When CuAgO2 (C2/m) is measured, the bulk modulus is 118.2 GPa (high-pressure X-ray powder diffraction to 36 GPa). According to DFT-r2SCAN, CuAgO2 in I4122 has an incompressibility of 141 GPa.
At the DFT-r2SCAN level, Ga2PAs in P4/mmm shows an incompressibility of 89 GPa.
At the DFT-r2SCAN level, MgCdZn4S6 in Cm shows an incompressibility of 72 GPa.
According to DFT-r2SCAN, Cu3NiTe3Se in R3m has an incompressibility of 31 GPa.
According to SG4, AuAlS2 in C2/m has an incompressibility of 87 GPa.
At the PET-OMAD-S (machine-learned potential) level, CaInAs in P4/nmm shows an incompressibility of 38 GPa.
At the MACE-MPA-0 (machine-learned potential) level, Sc9Al3O2 in P-3m1 shows an incompressibility of 75 GPa.
At the PET-OMat-S (machine-learned potential) level, InGa3AlSb5 in Cm shows an incompressibility of 42 GPa.
According to DFT-PBEsol, CsRbPdH4 in P-4n2 has an incompressibility of 14 GPa.
According to DFT-PBEsol, PdNi2Sn in P4/mmm has an incompressibility of 185 GPa.
At the PET-OMat-S (machine-learned potential) level, RbZnP in P63/mmc shows an incompressibility of 35 GPa.
According to PET-OMAD-S (machine-learned potential), HfSi3Ge3C7 in Cm has an incompressibility of 182 GPa.